Compound & Symmetry & System & Method & Remark & Result & experimental value \\
\hline
GaZnScO$_{4}$ & R3m & - & HSE & - & calculated minimum direct band gap 3.443 eV & - \\
In$_{2}$STe$_{2}$ & - & 2D sheet & PBE+D3(BJ) & - & density of electronic states g(E) within roughly 0.2 eV on either side of the Fermi level 0.306 states/eV per atom & - \\
Al$_{2}$Ga$_{3}$N$_{5}$ & I$\bar{4}$m2 & - & TPSS & - & hole effective mass (harmonic mean over directions) 0.481 m_e & - \\
MoWS$_{2}$Te$_{2}$ & P$\bar{6}$m2 & applied [11$\bar{2}$0]–[0001] shear of +1.5% & MACE-MPA-0+D3(BJ) (machine-learned potential) & without LO-TO splitting & ω$_{max}$(Γ) 404 cm-1 & - \\
SnSiO$_{4}$ & Cmmm & - & r²SCAN & - & calculated minimum direct band gap 3.179 eV & - \\
TaHfSrBaO$_{6}$ & F$\bar{4}$3m & - & GGA-PBE & - & mean atomic volume 14 A^3/atom & - \\
Zn$_{2}$Th & P6/mmm & applied [1$\bar{1}$00]–[11$\bar{2}$0] shear of +2.4% & WC & - & density of electronic states g(E) within roughly 0.2 eV on either side of the Fermi level 1.099 states/eV per atom & - \\
SnHfS$_{4}$ & Imma & - & PBE0@PBE & - & calculated minimum direct band gap 1.694 eV & - \\
zinc-blende CdS & F-43m & +3% uniaxial strain along [001] & PET-OMAD-S (machine-learned potential) & - & strain energy E$_{s}$ 2.004 meV/atom; uniaxial normal stress (compression negative) 0.900 GPa & - \\
Zr$_{2}$SrPbO$_{6}$ & P4/mmm & - & r²SCAN & - & calculated minimum direct band gap 3.594 eV & - \\
Hg2SSe & P3m1 & - & r²SCAN & - & density 7.616 g/cc; mean NN distance 2.600 angstrom; lattice parameter a 4.286 angstrom; unit cell dimension c 7.021 angstrom; mean Hg-site bond distance (CN = 4) 2.628 angstrom & - \\
YGa2AlN4 & Pm & - & DFT-LDA & - & mean atomic volume 12 A^3/atom & - \\
Zn$_{3}$CdMgO$_{5}$ & R3m & (10$\bar{1}$0) plane strained biaxially by +1.5% & GGA-PBE & - & relative change in the (10$\bar{1}$0) interplanar spacing -1.604 % & - \\
Mo3Pt & Pm-3m & - & GGA-PBEsol & without LO-TO splitting & ω$_{max}$(Γ) 235 cm-1 & - \\
Al$_{5}$Cu$_{2}$Ag$_{5}$ & P3m1 & applied [1$\bar{1}$00]–[11$\bar{2}$0] shear of +1.5% & rev-vdW-DF2 & - & shear stress 0.071 GPa & - \\
SnF2 & P41212 & +2% biaxial strain in the (110) plane & r²SCAN & - & calculated minimum direct band gap 4.199 eV & - \\
AlSc$_{3}$N$_{4}$ & Pm & (010) plane strained biaxially by -3% & GGA-PBEsol & - & calculated minimum direct band gap 1.385 eV & - \\
B2 MnNi & Pm$\bar{3}$m & P = 16 GPa & GGA-PBEsol & - & total density of states (TDOS) at E$_{F}$ 0.838 states/eV per atom; avg. Fermi velocity v$_{F}$ 3.449 10⁵ m/s; electron spin polarization in an energy window around E$_{F}$ -62.94 %; largest atomic spin magnetic moment 3.321 Bohr magnetons & - \\
Sn$_{2}$Zn$_{3}$Ag$_{3}$ & Pmm2 & applied [010]–[001] shear of +1.12% & GGA-PBE & - & strain energy E$_{s}$ -0.034 meV/atom; shear stress -0.009 GPa & - \\
FeSrCO$_{2}$ & P4/mmm & ISPIN = 1 & MS2 & - & density of electronic states g(E) within roughly 0.4 eV on either side of the Fermi level 0.623 states/eV per atom & - \\
TaScBa$_{2}$O$_{6}$ & P4/mmm & (001) plane strained biaxially by -1.2% & GGA-PBE & - & calculated band-gap energy 1.1 eV & unstrained TaScBa2O6 (Fm-3m): band gap = 4.66 eV (powder, diffuse reflectance) \\
Ti$_{3}$N$_{2}$O$_{3}$ & Cmc2$_{1}$ & - & GGA-PBE & - & effective mass of electrons 1.39 m_e & - \\
NaInSe2 & R-3m & - & GGA-PBEsol & - & mean atomic volume 24 A^3/atom & volume = 23.79 Å³/atom (diffraction) \\
HfSi$_{2}$O$_{6}$ & C222 & - & GGA-PBEsol & - & calculated minimum direct band gap 5.198 eV & - \\